We ran optB88-vdW on wurtzite LaN (P63mc) and found that its atomic volume is 22 A^3/atom. As measured, LaN (Fm-3m) has a volume of 18.62 Å³/atom (diffraction). When Mg5PdSn (P4/mmm) is calculated with PBEsol, the atomic volume is 21 A^3/atom.